Computed values

[hybrid DFT (HSE06)] PbTe₂ in I4/mcm, #140: calculated band gap = 0.00 eV
[DFT (r2SCAN)] AuRhS2 in R-3m: volume = 19.0 Å³ per atom
[PET-OMat-S (machine-learned potential)] LiZrIrPb in F4̄3m, #216: shear modulus (Hill average) = 56.07 GPa, Young's modulus (Hill average) = 146.2 GPa, elastic constant C11 = 169.9 GPa, elastic constant C12 = 101.3 GPa, elastic constant C44 = 77.94 GPa, Poisson's ratio (Hill average) = 0.304
[mBEEF] Zr₃In in P6₃/mmc, #194: density of states within about 0.2 eV of the Fermi level = 0.929 states/eV per atom
[MACE-MPA-0 (machine-learned potential)] Fe3Sn2Pb in P-6m2: volume = 18.8 Å³ per atom
[evGW@r²SCAN] NaAuICl in R3m, #160: calculated smallest direct gap = 5.914 eV
[TM] Ac₂AsH₂Br in P3̄m1, #164: calculated band gap = 1.44 eV
[hybrid DFT (HSE06)] MgCd₃Se₄ in Cm, #8: calculated band gap = 2.00 eV
[HSE06+BSE] BiInO₃ in Pmc2₁, #26, constrained to the BiGaO₃ lattice: refractive index at 589 nm with excitons = 2.500
[DFT-PBEsol] Pb₄Cd₂Se₅Te in P3̄m1, #164, -0.75% biaxial strain parallel to (0001): volume = 26.9 Å³ per atom
[hybrid DFT (HSE06)] YN in P6₃/mmc, #194: calculated smallest direct gap = 1.975 eV; vs measured: YN (Fm-3m): smallest direct gap = 1.45 eV (powder, optical absorption edge)
[hybrid DFT (HSE06)] CoPdNi2 in P4/mmm (remark: doubtful: it relaxed to a cell whose proportions differ from the given one's by over 8%): magnetic moment = 1.08 μB per atom
[vdW-DF2] Be₄CdSSe₄ in Imm2, #44: electron effective mass = 0.29 electron masses
[BEEF-vdW] YAg₂Al in Fm3̄m, #225: density of states within about 0.2 eV of the Fermi level = 0.381 states/eV per atom, mean Fermi velocity = 6.530 10⁵ m/s, Drude plasma energy (mean over directions) = 4.677 eV, resistivity times mean free path, ρλ (mean over directions) = 15.67 10⁻¹⁶ Ω m²
[G0W0+BSE] MgB₂GeO₆ in R3̄, #148: binding energy of the lowest direct exciton = 0.874 eV, energy of the lowest bright exciton = 6.857 eV, refractive index at 589 nm with excitons = 1.802
[AM05] Sb₂OSeS in P1, #1 (remark: doubtful: the cells may differ in a second way, such as a distortion that only some of them made, so their differences needn't come from the stated change): calculated smallest direct gap = 0.448 eV
[optB88-vdW] CsTl₂InCl₆ in R3, #146 (remark: doubtful: it includes the strain energy of another functional's geometry): formation energy = -1.44 eV per atom
[MACE-MPA-0 (machine-learned potential)] Hg4S2SeTe in I-42m, on the lattice of Cd4S2SeTe (remark: without LO-TO splitting): highest zone-center phonon = 230 cm⁻¹
[DFT (r2SCAN)] ZnSeF in C2, #5, (001)-plane biaxial strain: +2.4%, cell clamped out of plane: calculated smallest direct gap = 1.975 eV
[DFT-PBEsol] Ba₂SrMn₂O₈ in R3̄m, #166: formation energy = -2.38 eV per atom
[BEEF-vdW] Mg₃MnFe₂Pt₆ in Cmmm, #65 (remark: not the ground state): volume = 15.4 Å³ per atom
[hybrid DFT (HSE06)] La₂Al₂SeS₃ in Pm, #6: highest zone-centre vibration of the computed cell = 398.6 cm⁻¹
[rMS-RPBEl] Ti3Co2Cu in P4/mmm: density of states within about 0.2 eV of the Fermi level = 0.696 states/eV per atom, spin polarisation near the Fermi level = 33.30 %, largest spin moment on one atom = 1.322 μB
[MACE-MPA-0 (machine-learned potential)] SnZn₄Se₅ in I4̄, #82: shear modulus (Hill average) = 7.26 GPa, Young's modulus (Hill average) = 20.69 GPa, elastic constant C11 = 53.58 GPa, elastic constant C12 = 43.75 GPa, elastic constant C13 = 40.35 GPa, elastic constant C33 = 61.04 GPa
[HISS] CrAl3 in I4/mmm (remark: not the ground state; doubtful; without LO-TO splitting): highest zone-center phonon = 326 cm⁻¹
[hybrid DFT (HSE06)] CdTiWO₆ in P312, #149: volume = 12.1 Å³ per atom
[HISS] B₄N₃P in P3m1, #156: calculated band gap = 0.00 eV
[PET-OMat-S (machine-learned potential)] Cu₂CdSnS₂Te₂ in Fmm2, #42: lowest optical phonon at the zone centre (negative if imaginary) = 45.23 cm⁻¹, mean lattice thermal conductivity at 300 K = 2.802 W/(m K), mean lattice thermal conductivity at 300 K with a single isotope of each element = 2.837 W/(m K)
[DFT-PBEsol] Na3As-type Na₃P: formation energy = -0.33 eV per atom; vs measured: formation enthalpy = -32 kcal/mol (Na3As type)
[DFT (r2SCAN)] Cd4BeTe5 in R3m: hole mass (harmonic mean over directions) = 0.254 m_e
[HSEsol] Sc₂PdAg in Fm3̄m, #225: calculated band gap = 0.00 eV
[hybrid DFT (HSE06)] Fe7NiN2 in I4/mmm: volume = 11.2 Å³ per atom